Calculated properties

Compound; Space group; System; Theory; Remark; Result; experimental value
tetragonal ScNbO4 (scandium orthoniobate); No. 115; -; WC; doubtful: it includes the strain energy of another functional's geometry; E_f -3.15 eV/atom; -
tetragonal Ga2Ru4MnMg; No. 123; ordered, space group P4/mmm, 33% unlike pairs; r²SCAN; doubtful: it includes the strain energy of another functional's geometry; ΔE relative to the P4/mmm ordered structure (100% unlike pairs) 43.88 meV per atom; -
MnAu5; Pmmn; +1.2% biaxial strain in the (100) plane; PBEsol+DMFT; -; "maximum PM-phase persistent d-shell moment 3.910 μ_B; largest instantaneous d-electron local moment 3.990 μ_B"; -
orthorhombic TlZr5; No. 38; -; RPA@r2SCAN; -; energy per atom referenced to the Cmmm structure 59.18 meV per atom; -
orthorhombic Al2AgCuTe4; No. 40; -; r²SCAN; -; cell volume per atom 29.3 Å³/atom; -
triclinic C5H10N2O7P2; No. 2; pressure: 2 GPa; r2SCAN+D4; -; hole effective mass (harmonic mean over directions) 3.309 m₀; -
PbZnS2; I-42d; -; r²SCAN; -; theoretical min. direct gap 1.726 eV; -
tetragonal GaYH4F2; No. 139; -; GGA-PBEsol; without LO-TO splitting; maximum zone-center phonon frequency (no LO-TO splitting) 1910 1/cm; -
tetragonal Pd2Ti; No. 139; pressure: 20 GPa; AM05; -; theoretical band gap 0.00 eV; -
monoclinic ZrHgCu2S2Te2; No. 5; uniaxial strain ∥ [001]: -1.5%; GGA-PBEsol; doubtful: the gap is so narrow that the bands may be inverted; hole effective mass (harmonic mean over directions) 0.546 m₀; -
SrHg2Ga2; P4/nmm; +2% biaxial strain in the (110) plane; r²SCAN; -; "lattice parameter a 4.574 Å; cell parameter along the c axis 11.67 Å; density 8.555 g/cm3; mean nearest-neighbour distance 2.871 Å; shortest Ga–X distance (X in the first shell) 2.681 Å; maximum first-shell bond length around gallium 2.781 Å"; -
triclinic Si6CSn4Ge; No. 1; -; GGA-PBEsol; -; cell volume per atom 22.2 Å³/atom; -
orthorhombic ThTeF2; No. 59; -; GGA-PBEsol; -; frequency of the lowest Γ-point optical mode (negative values denote imaginary frequencies) 66.42 1/cm; -
tetragonal Ga2S3 (digallium trisulfide); No. 109; uniaxial strain ∥ [001]: -2%; HSE; -; cell volume per atom 24.3 Å³/atom; unstrained Ga2S3 (Cc): volume = 21.34 Å³/atom (294 K, diffraction)
tetragonal SnZrS4; No. 115; -; GW (G₀W₀@PBEsol); -; theoretical min. direct gap 1.832 eV; -
monoclinic CH3F; No. 14; pressure: 2 GPa; PET-OMat-S+D3(BJ) (machine-learned potential); doubtful: the cells may differ in a second way, such as a distortion that only some of them made, so their differences needn't come from the stated change; cell volume per atom 7.8 Å³/atom; -
Zn3Hg5Se4Te4; P3m1; Cm order with 50% unlike pairs; r²SCAN; -; ΔE relative to the Cm ordered structure (58% unlike pairs) -8.359 meV per atom; -
L12 SnPt3; No. 221; +5.4% [110]/[001] shear strain; HSE; -; theoretical band gap 0.00 eV; -
rhombohedral Bi2FeSrO6; No. 146; -; PET-OMat-S (machine-learned potential); -; cell volume per atom 15.2 Å³/atom; -
orthorhombic CrZrSi4C6; No. 25; -; MACE-MPA-0 (machine-learned potential); -; bulk modulus B 191 GPa; -
tetragonal Hf4N2O5; No. 108; -; r2SCAN+D3(BJ)-ATM; -; cell volume per atom 11.6 Å³/atom; -
monoclinic PbCu5; No. 12; -; r²SCAN; -; Pb-site bond length averaged over the 12 nearest neighbours 2.827 Å; -
orthorhombic SnZr2; No. 62; -; OFR2; -; E_f -0.53 eV/atom; -
HgSbAs; P3m1; -; r²SCAN; -; bulk modulus B 15 GPa; -
Au2InSn; R3m; -; MACE-MPA-0 (machine-learned potential); -; frequency of the lowest Γ-point optical mode (negative values denote imaginary frequencies) 56.86 1/cm; -
tetragonal NbAs (niobium monoarsenide); No. 109; uniaxial strain ∥ [110]: -0.75%; HSE; -; "E_strain 1.133 meV per atom; uniaxial stress (+ tensile, − compressive) -2.833 GPa"; -
tetragonal MgSr4S5; No. 139; -; OFR2; doubtful: it includes the strain energy of another functional's geometry; E_f -2.08 eV/atom; -
tetragonal Ag8Ge; No. 139; -; GGA-PBEsol; without LO-TO splitting; maximum zone-center phonon frequency (no LO-TO splitting) 152 1/cm; -
CuCo5Ge3; P63/mcm; -; r2SCAN-L; doubtful: it includes the strain energy of another functional's geometry; E_f -0.02 eV/atom; -
andalusite (Al2SiO5); -; pressure: 8 GPa; GGA-PBEsol; -; "hole effective mass (harmonic mean over directions) 3.102 m₀; median photon energy of the optical transitions 12.96 eV"; -
cubic Ga4P3N; No. 221; -; GGA-PBEsol; -; E_f 0.15 eV/atom; -
3R-gallium monoselenide; -; uniaxial strain ∥ [1-100]: +2.4%; PET-OMat-S+D3(BJ) (machine-learned potential); -; "E_strain 3.515 meV per atom; uniaxial stress (+ tensile, − compressive) 1.904 GPa"; -